First-principles data

compound	space group	system	method	remark	highest-frequency Γ mode without LO–TO splitting [cm-1]	experimental value
orthorhombic Li3Ag3Sn2	Pmm2	-	PET-OMAD-S (machine-learned potential)	without LO-TO splitting	397	-
InLiO	P4/mmm	+1.5% biaxial strain in the (001) plane	DFT-PBEsol	without LO-TO splitting	363	-
B1 InN	-	-	DFT-PBEsol	without LO-TO splitting	277	InN (F-43m): highest zone-centre phonon = 457 cm⁻¹ (film, Raman scattering)
Ga2PSb	P3m1	-	DFT-PBE	without LO-TO splitting	326	-
trigonal ordered CdS0.5Se0.5	P3m1	-	DFT-PBEsol	without LO-TO splitting	263	-
Ta2NbN3	R32	+0.8% biaxial strain in the (10-10) plane	DFT-r2SCAN	without LO-TO splitting	582	-
SnW3O8	R-3	-	PET-OMat-S (machine-learned potential)	without LO-TO splitting	625	-
SrFeCO2	P4/mmm	-	DFT-PBE	without LO-TO splitting	499	-
rock-salt TiN	Fm-3m	+1.5% uniaxial strain along [001]	DFT-r2SCAN	without LO-TO splitting	527	-
cubic Ge2Si	Fm-3m	-	DFT-PBE	without LO-TO splitting	215	-
rhombohedral ordered PTe0.5Se0.5	R-3m	-	SevenNet-0 (machine-learned potential)	without LO-TO splitting	230	-
rhombohedral ScB4As5	R3m	-	PET-OMat-S (machine-learned potential)	without LO-TO splitting	680	-